Calculated properties

| Formula | Symmetry | Case | Theory | Remark | Result | experiment |
|---|---|---|---|---|---|---|
| NiZn4 | Im-3m | - | DFT-r2SCAN | doubtful | N(E) within ~0.2 eV of EF 0.237 states/eV per atom | - |
| Ru₄GeSi₃ | R3 | - | DFT-PBE | - | C33 361.8 GPa; C44 86.78 GPa; Poisson's ratio νH in the Hill approximation 0.292; longitudinal sound speed in the polycrystalline material 6.157 km s⁻¹; vt (polycrystal) 3.337 km s⁻¹; θD^el 464.2 K | - |
| Cu₂NiS₃ | P6̄m2 | - | DFT-PBE | - | density ρ 4.689 g cm⁻³; average nearest-neighbor distance ⟨dNN⟩ 2.190 angstrom; unit cell dimension a 3.756 angstrom; c lattice constant 16.35 angstrom; avg. 1NN shell distance (S site) 2.237 angstrom | - |
| LiTl₂InF₆ | Fm3̄m | +2% [001] uniaxial strain | PBE0@PBE | - | theoretical electronic band gap 5.99 eV | - |
| Ni₃Zn₃Sn₂ | Pmm2 | -2% [001] uniaxial strain | MACE-MPA-0 (machine-learned potential) | - | E_strain 1.113 meV per atom; σ (uniaxial, tension positive) -1.245 GPa | - |
| Mo₄Te₃S₅ | Cm | under biaxial strain of -1.5% in the (100) plane, other dimensions fixed | PBE+D3(BJ) | - | effective mass of electrons 0.54 m0 | - |
| Mg₃ZnO₄ | P4/mmm | -3% [001] uniaxial strain | DFT (LDA) | - | unit cell dimension a 2.983 angstrom; c lattice constant 8.100 angstrom; density ρ 4.662 g cm⁻³; average nearest-neighbor distance ⟨dNN⟩ 2.018 angstrom; shortest Mg nearest-neighbour distance 2.008 angstrom; maximum first-shell Mg–neighbour separation r_max 2.109 angstrom | - |
| TiTaGe₂ | Pmm2 | -1% isotropic strain within the (100) plane | MACE-MPA-0 (machine-learned potential) | - | V/N 16.3 Å³ per atom | - |
| Ni2B | I4/mcm | -2% biaxial strain in the (100) plane | PET-OMAD-S (machine-learned potential) | - | E_strain 8.432 meV per atom; mean in-plane normal stress in the tension-positive convention -7.990 GPa | - |
| SnWO5 | I4mm | - | vdW-DF-cx | - | V/N 19.0 Å³ per atom | - |
| nickel oxide (NiO) | Fm3̄m | constrained to the MnO lattice | DFT-PBEsol | - | net magnetic moment μ 0.90 μB per atom | - |
| Mo₂SiGe₃ | Pm | under 5 GPa | PW91 | - | V/N 15.4 Å³ per atom | - |
| WMoS4 | - | sheet | DFT-PBE | - | average in-plane Young's modulus of the sheet 130.9 N/m | - |
| ZrTi₂TaSi₈ | Pmm2 | - | MACE-MPA-0 (machine-learned potential) | - | V/N 15.0 Å³ per atom | - |
| zirconia (ZrO₂) | Pbcn | constrained to the TiO₂ lattice | DFT-PBE | - | lowest zone-centre optic mode frequency (negative when imaginary) -111.6 1/cm; average electronic part of the relative permittivity 5.463; static refractive index n(0) averaged over directions 2.337 | unstrained ZrO2 (phase not stated): electronic permittivity = 4.8 (from refractive index squared), refractive index = 2.1 (at 633 nm) |
| WMo₃Se₂Te₆ | P3m1 | +3% [11̄00] uniaxial strain | rev-vdW-DF2 | - | average Poisson strain -0.592 % | - |
| LiAgCl2 | R-3m | - | DFT (LDA) | - | V/N 17.7 Å³ per atom | - |
| Fe₆CoNi | P4/mmm | - | DFT (LDA) | - | N(E) within ~0.2 eV of EF 0.883 states/eV per atom; spin polarization near the Fermi level -38.81 %; maximum local spin moment 2.541 Bohr magnetons | - |
| GeSb₂SeTe₃ | R3m | -1.5% [112̄0] uniaxial strain | rev-vdW-DF2 | - | V/N 29.6 Å³ per atom | - |
| LaFe3B4O12 | R32 | +1.5% biaxial strain in the (0001) plane | DFT-r2SCAN | not the ground state | V/N 10.4 Å³ per atom | unstrained LaFe3B4O12 (R32): volume = 10.09 Å³/atom (diffraction) |
| ScBiSe₂Te | - | isolated sheet | HSE06+D3(BJ) | doubtful | VBM depth below vacuum 5.14 eV | - |
| Mg2Sn2As3 | R3m | -2% biaxial strain in the (10-10) plane | PET-OMAD-S (machine-learned potential) | - | V/N 22.4 Å³ per atom | - |
| Si₉Ge₃N₁₆ | P1 | -1% isotropic strain within the (100) plane | PET-OMat-S (machine-learned potential) | - | E_strain 3.041 meV per atom; mean in-plane normal stress in the tension-positive convention -4.392 GPa | - |
| α-Si3N4 | P31c | - | r2SCAN+D3(BJ) | - | theoretical electronic band gap 5.30 eV | optical gap = 5.6 eV (powder, diffuse reflectance edge) |